compound  symmetry  system  expt.  theory  cell volume per atom [A^3/atom]
A15 Cr$_3$Ge  -  -3% equibiaxial strain in (001)  -  SG4  11.2
HfV2B6  P6/mmm  -  -  OFR2  8.5
ordered CdSe$_{0.5}$Te$_{0.5}$  Pmm2  -  -  Stillinger-Weber (force field)  30.7
Cs2SrF4  I4/mmm  -1% biaxial strain in the (001) plane  -  DFT (PBEsol)  23.1
NbW$_2$Mo$_9$  Immm  -1.5% equibiaxial strain in (010)  -  PET-OMat-S (machine-learned potential)  15.8
ZrIr$_2$Ga  I4/mmm  -  -  DFT (r2SCAN)  15.8
HfIn$_5$  Cmmm  -  -  DFT (r2SCAN)  23.5
chromium nitride  P6$_3$mc  -  CrN (Fm-3m): volume 8.92 Å³/atom (diffraction)  DFT (PBEsol)  7.9
ordered GeS$_{0.5}$Te$_{0.5}$  R3m  -  -  r2SCAN+rVV10  23.7
zirconium tetrafluoride  Fdd2  -  ZrF4 (P42/m): volume 12.04 Å³/atom (293 K, diffraction)  DFT (PBEsol)  15.3
potassium aurate  Cmcm  -  KAuO2 (Pmmm): volume 15.75 Å³/atom (diffraction)  DFT (r2SCAN)  19.1
La$_2$TeSeH$_2$  P$\bar{6}$m2  -  -  PET-OMat-S (machine-learned potential)  21.4
ordered Zn$_{0.5}$Hg$_{0.5}$Te  P$\bar{4}$m2  -  -  DFT (r2SCAN)  31.8
K2MgH4  I4/mmm  -  volume 15.82 Å³/atom (diffraction)  SCAN0  15.3
Cs2PdF3Cl  Amm2  -  -  hybrid DFT (HSE06)  27.4
LaPt$_2$CuSi$_2$  P$\bar{3}$m1  -  -  MACE-MPA-0 (machine-learned potential)  17.9
AgPbSeF  P4/nmm  -0.5% equibiaxial strain in (001)  -  CHGNet 0.3.0 (machine-learned potential)  20.9
Ba2SrPbTe2S2  P2/m  -  -  MS2  34.9
C15 TiCo$_2$  -  -  volume 12.55 Å³/atom (diffraction)  EAM (force field)  13.1
ordered Rb$_{0.5}$Li$_{2.5}$Bi  P3m1  -  -  optB88-vdW  27.6
KAgGa$_2$S$_4$  I$\bar{4}$2m  -  -  AM05  23.6
Ga$_8$PAs$_3$Sb$_4$  R3m  -  -  DFT (PBEsol)  25.2
Ti$_2$Pt$_2$S$_3$Se$_5$  Pm  ε_[001] = +1.5%, uniaxial  -  HSE06+D3(BJ)  19.7
PdPtSn2S8  P-1  -  -  HSE06+D3(BJ)  19.6